Calculated properties

When SrTiO3 (Imma) is calculated with RPBE, the volume is 12.5 Å³ per atom. When SrTiO3 (Pm-3m) is measured, the volume is 11.85 Å³/atom (diffraction).

We ran MACE-MPA-0 (machine-learned potential) on CuPt-ordered Ga2PAs (R3m) (+1.5% uniaxial strain along [0001]) and found that its volume is 22.4 Å³ per atom.

When ordered AuCl0.5Br0.5 (Amm2) is calculated with PET-MAD-S 1.6 (machine-learned potential), the volume is 22.2 Å³ per atom.

We ran rev-vdW-DF2 on GeSb2SeTe3 (R3m) (-0.75% uniaxial strain along [11-20]) and found that its volume is 29.7 Å³ per atom.